First-principles data

We ran PBEsol on intermetallic Zr3Co3Zn2Hg (Amm2) (biaxially strained by -3% in the (001) plane) and found that its net magnetic moment is 0.04 μB/atom.

We ran HSE06+D3(BJ) on C16H10HgN4O2 (P-1) (at 4 GPa) and found that its calculated smallest direct gap is 2.235 eV.

We ran LDA on tantalum selenide (TaSe2) (R3m) (P = 6 GPa) and found that its density of states within about 0.2 eV of the Fermi level is 0.746 states/eV per atom and its mean Fermi velocity is 3.057 10⁵ m/s.

When iron vanadium silicide (FeV2Si2) (P4/mbm) is calculated with PET-OMat-S (machine-learned potential) (remark: doubtful: it relaxed to a cell whose proportions differ from the given one's by over 8%), the volume is 12.7 Å³/atom.

We ran PBEsol+DMFT on Ir2Ni2GeSi (P4mm) and found that its calculated band gap is 0.00 eV.

We ran M11-L on intermetallic NbAlMo6 (P4/mmm) (biaxially strained by +1.5% in the (001) plane) and found that its density of states within about 0.2 eV of the Fermi level is 0.902 states/eV per atom.

When cobalt nickel silicide (CoNiSi4) (Pmmn) (under biaxial strain of +3% in the (100) plane, other dimensions fixed) is calculated with r2SCAN, the density of states within about 0.4 eV of the Fermi level is 0.202 states/eV per atom, the energy relative to the unstrained cell is 28.10 meV/atom and the mean in-plane stress, positive in tension is 11.25 GPa.

We ran r2SCAN on ScO2 (C2/m) (-2.4% biaxial strain in the (001) plane) and found that its mean electron effective mass is 1.46 m_e.

When intermetallic Pt3Cu5 (Cmmm) is calculated with PBEsol, the volume is 12.8 Å³/atom.

We ran LDA on lead cadmium selenide (Pb4CdSe5) (Immm) and found that its calculated smallest direct gap is 0.705 eV.

When C8H32N4O16P4 (I-4) (at 2 GPa) is calculated with PBEsol+D3, the mean electron effective mass is 1.13 m_e.

When C3H3BrO2 (Cmc21) is calculated with DD-r2SCANH, the calculated smallest direct gap is 5.861 eV and the median energy of the optical transitions is 12.46 eV.

We ran LDA (VWN) on A15 Ta3Au (Pm-3n) and found that its density of states within about 0.2 eV of the Fermi level is 1.395 states/eV per atom.

When Zr2Fe8SiGe3 (Amm2) (no spin) is calculated with PBEsol, the volume is 12.6 Å³/atom.

We ran PBEsol on ordered CoNiGe0.5Si0.5 (P4/mmm) and found that its volume is 12.4 Å³/atom.

We ran LDA on intermetallic CaCrRh2 (P4/mmm) (P = 3 GPa) and found that its density of states within about 0.2 eV of the Fermi level is 1.028 states/eV per atom, its mean Fermi velocity is 2.669 10⁵ m/s, its spin polarisation near the Fermi level is -7.02 % and its largest spin moment on one atom is 1.115 μB.

When yttrium titanium oxide (Y3TiO6) (R3) is calculated with LDA, the net magnetic moment is 0.10 μB/atom.

When Ag2O4SiZn (Pc) (biaxially strained by +0.5% in the (010) plane) is calculated with PBEsol, the volume is 12.8 Å³/atom. Experiment gives unstrained Ag2O4SiZn (Pc) a volume of 12.98 Å³/atom (diffraction).

We ran rVV10 on C19H15NO6S4 (P-1) (at 0.5 GPa) and found that its volume is 10.4 Å³/atom. Experiment gives C19H15NO6S4 (P-1) at ambient pressure a volume of 11.40 Å³/atom (300 K, diffraction).

We ran WC on intermetallic Re3Cr2 (P4/mmm) (remark: doubtful: it includes the strain energy of another functional's geometry) and found that its formation energy is 0.10 eV/atom.

We ran PBEsol on GeO2 (I41/amd) and found that its calculated band gap is 2.36 eV. In the lab, GeO2 (rutile, P42/mnm) shows a band gap of 4.6 eV.

When Hf2ZrPbO8 (P-42m) is calculated with r2SCAN, the density is 9.552 g/cm³, the mean distance to the nearest neighbour is 2.102 Å, the lattice constant a is 5.149 Å, the lattice constant c is 5.137 Å and the mean distance from the Pb site to its 4 nearest neighbours is 2.069 Å.

We ran rVV10 on beta-SeSn (biaxially strained by -3% in the (001) plane) and found that its energy relative to the unstrained cell is 9.913 meV/atom and its mean in-plane stress, positive in tension is -1.959 GPa.

When intermetallic Pt2MnGa (Fm-3m) is calculated with WC, the density of states within about 0.2 eV of the Fermi level is 0.513 states/eV per atom, the mean Fermi velocity is 6.105 10⁵ m/s, the spin polarisation near the Fermi level is -17.39 % and the largest spin moment on one atom is 3.588 μB.